Sn₃Si₅C₆Ge₂ (space group P1, #1), Sb(Si) (site 5 of 5), 1 in 10 by r2SCAN meta-GGA (remark: doubtful: the cells may differ in a second way, such as a distortion that only some of them made, so their differences needn't come from the stated change) -> density of states within about 0.4 eV of the Fermi energy 0.135 states/eV per atom
cubic Laves phase LaRh₂, Au(Rh), 1 in 16 by r2SCAN meta-GGA (remark: doubtful: the average over energy may be far from the value at the Fermi level itself, and can even change the other way) -> density of states within about 0.4 eV of the Fermi energy 0.563 states/eV per atom
L12 Fe₃Ge by LDA (VWN) -> density of states within about 0.4 eV of the Fermi energy 1.048 states/eV per atom, spin polarization near E_F -52.06 %, maximum spin magnetic moment on a single atom 2.047 Bohr magnetons; vs experiment: ordered moment = 2.2 μB (for Fe, by magnetisation measurements)
NbRuCo₄ (space group F4̄3m, #216) by HSE06 hybrid DFT (remark: doubtful: the cells may be in different spin or electronic states, so their differences needn't come from the stated change) -> density of states within about 0.4 eV of the Fermi energy 0.370 states/eV per atom, spin polarization near E_F -43.50 %, maximum spin magnetic moment on a single atom 2.120 Bohr magnetons
Hf₃Zr₃IrSb₂ (space group P31m, #157), Va(Hf)[0], 27-atom cell by r2SCAN meta-GGA -> density of states within about 0.4 eV of the Fermi energy 0.699 states/eV per atom
Ca2PdCuP2 (space group P-6m2), Pt substituting for Pd, 1 in 4 by HSE06 hybrid DFT (remark: doubtful) -> density of states within about 0.4 eV of the Fermi energy 0.182 states/eV per atom
Zr₄C₂SO (space group C2/m, #12) by SCAN -> density of states within about 0.4 eV of the Fermi energy 0.281 states/eV per atom
VNi (space group Pnma), Au substituting for Ni (11-fold site), 1 in 16 by r2SCAN meta-GGA -> density of states within about 0.4 eV of the Fermi energy 0.981 states/eV per atom